crystal, space group, method, remark, V/N [Å³ per atom], observed
KLiAg2I4, I222, r2SCAN+rVV10, -, 34.0, -
Mg3Pd2In, "P4/mmm, #123", DFT-r2SCAN, -, 17.9, -
MoAl2Cu3, "C2, #5", PET-OMat-S (machine-learned potential), -, 13.7, -
NaBGeO4, "I-4, #82", SevenNet-0 (machine-learned potential), -, 11.8, -
silver tetrabromomercurate(II), "I-4, #82", PBEsol0, -, 30.8, -
YMn3Al4O12, Im-3, SevenNet-0 (machine-learned potential), not the ground state, 9.5, -
In2Al2PSb2As, "Cmm2, #35", DFT-PBEsol, -, 27.7, -
MnPtSe4, "C2/m, #12", r2SCAN+rVV10, not the ground state, 21.2, -
BaMgAuGa2, "Imm2, #44", PET-OMAD-S (machine-learned potential), -, 23.0, -
MnFe5Ni6, "C2/m, #12", MEAM (force field), -, 11.5, -
BaO3, "Aea2, #41", DFT-PBEsol, -, 16.4, -
PbSrHfS4, "Cmmm, #65", DFT-PBEsol, -, 25.0, -
Ti2Ag, "I4/mmm, #139", DFT-r2SCAN, -, 17.1, -
ScHf4Zn5, P4/mmm, PET-OMAD-S (machine-learned potential), -, 17.5, -
RhTeBr, C2/m, HSE06+D3, -, 25.1, -
CsKMnCl4Br2, I-4m2, DFT-PBEsol, -, 28.2, -
Cu2HfS3, "P21/m, #11", DFT-PBEsol, -, 18.3, -
LiBaBi, P63/mmc, DFT-r2SCAN, -, 33.6, -
Y4GaAu3, "Cm, #8", DFT-PBEsol, -, 23.0, -
burnt lime, "P63/mmc, #194", rigid-ion Morse (force field), -, 16.8, "CaO (Fm-3m): volume = 13.97 Å³/atom (293 K, diffraction)"
Ga4SeSTe4, Cm, DFT-PBEsol, -, 28.4, -
ordered Cr3Sn0.5Si0.5, "Pm-3, #200", DFT-PBEsol, -, 12.3, -
RbBaBr3, Pmmn, DFT-PBEsol, -, 38.8, -
LiSiGeAs3, Cc, HISS+SOC, -, 21.8, -